Computed values

At the PBEsol+D3 level, cubic strontium selenide (Fm-3m) shows a computed width of the largest electronic gap close to E_F of 2.253 eV and a computed E_gap (HOMO-LUMO) of 2.253 eV. Experiment gives it a band gap of 3.81 eV (NaCl type, single crystal, 2 K, indirect, X conduction band to Γ valence band).
At the HSE06@PBE level, trigonal Mg3Cd3SeTe5 (P3m1) shows a computed width of the largest electronic gap close to E_F of 1.420 eV and a computed E_gap (HOMO-LUMO) of 1.420 eV.
According to r2SCAN, AlP (I-4m2) (under -0.8% of biaxial strain in the (001) plane) has a computed width of the largest electronic gap close to E_F of 1.894 eV and a computed E_gap (HOMO-LUMO) of 1.894 eV. Experimentally, unstrained AlP (zincblende, F-43m) has a band gap of 2.4 eV (indirect).
At the HSE06 level, Zn substituting for Cu in Cu2AlGaO4 (P-3m1) (1 in 8) shows a computed width of the largest electronic gap close to E_F of 1.532 eV, a computed E_gap (HOMO-LUMO) of 0.567 eV and a largest on-site spin moment of 0.188 Bohr magnetons. As measured, undoped CuAl0.5Ga0.5O2 (alloy, R-3m) has a band gap of 2.84 eV (optical absorption).
At the SCAN level, Pd substituting for Li in tetragonal lithium hydroxide (P4/nmm) (-1% biaxial strain in the (001) plane, 1/8 doping) (remark: doubtful) shows a computed width of the largest electronic gap close to E_F of 1.077 eV.
At the HSE06 level, a neutral vacant F site in tetragonal La2SbF2Cl (P4mm) (24-atom host supercell) shows a computed width of the largest electronic gap close to E_F of 0.449 eV, a computed E_gap (HOMO-LUMO) of 0.449 eV, a total magnetization of the cell of 1 Bohr magnetons and a largest on-site spin moment of 0.046 Bohr magnetons.
At the r2SCAN level, a neutral vacant Mg site in spinel magnesium thioaluminate (28-atom host supercell) shows a computed width of the largest electronic gap close to E_F of 2.111 eV and a computed E_gap (HOMO-LUMO) of 0.000 eV. Measurements on MgAl2S4 (Pnma) find an optical gap of 4.33 eV (at 13 K, by optical absorption, on a single crystal).
At the PBE+D3(BJ) level, a neutral Cu interstitial in monoclinic BaSrCd4P4 (barium strontium cadmium phosphide) (C2/m) (30-atom host supercell) shows a computed width of the largest electronic gap close to E_F of 0.532 eV and a computed E_gap (HOMO-LUMO) of 0.000 eV.
According to HSE06@PBE, a neutral W antisite on the Mo site in orthorhombic ordered W0.5Mo0.5Se2 (Pmmn) (24-atom host supercell) has a computed width of the largest electronic gap close to E_F of 1.329 eV and a computed E_gap (HOMO-LUMO) of 1.329 eV. In the lab, W0.5Mo0.5Se2 (monolayer, P63/mmc) shows an optical gap of 1.65 eV (monolayer, 12 K, photoluminescence).
At the r2SCAN level, a neutral vacant Li site (8-fold site) in body-centered tetragonal lithium boron nitride (24-atom host supercell) (remark: doubtful: the moment doesn't fit the electron count, so bands are partly filled on this k-mesh) shows a computed width of the largest electronic gap close to E_F of 4.023 eV and a computed E_gap (HOMO-LUMO) of 0.000 eV.
According to PBEsol, trigonal K2PtC2 (potassium platinum carbide) (P-3m1) has a computed width of the largest electronic gap close to E_F of 0.883 eV and a computed E_gap (HOMO-LUMO) of 0.883 eV.
At the HSE06 level, monoclinic ordered Ga1.5Al0.5O3 (Cm) shows a computed width of the largest electronic gap close to E_F of 4.251 eV and a computed E_gap (HOMO-LUMO) of 4.251 eV. When Ga1.5Al0.5O3 (alloy, monoclinic beta, C2/m) is measured, the band gap is 5.15 eV (film, XPS energy loss onset).
According to r2SCAN, a neutral vacant Cd site in trigonal CdZn2Se3 (cadmium zinc selenide) (P3m1) (24-atom host supercell) (remark: doubtful: the moment doesn't fit the electron count, so bands are partly filled on this k-mesh) has a computed width of the largest electronic gap close to E_F of 1.385 eV and a computed E_gap (HOMO-LUMO) of 0.000 eV.
At the PBE level, Au substituting for Ni in orthorhombic MnNiCl4 (manganese nickel chloride) (Cmmm) (on 1 of 4 sublattice sites) shows a computed width of the largest electronic gap close to E_F of 0.280 eV and a computed E_gap (HOMO-LUMO) of 0.000 eV.
At the PBE level, a neutral Li antisite on the Ta site in LiNbO3-type lithium tantalate (40-atom host supercell) shows a computed width of the largest electronic gap close to E_F of 3.558 eV and a computed E_gap (HOMO-LUMO) of 0.000 eV. Experimentally, undoped LiTaO3 (R3c) has a band gap of 4.7 eV.
At the PW91 level, orthorhombic Ga2AlP2Sb (Imm2) (biaxially strained by -2.25% in the (001) plane (tetragonal {001})) shows a computed width of the largest electronic gap close to E_F of 0.880 eV and a computed E_gap (HOMO-LUMO) of 0.880 eV.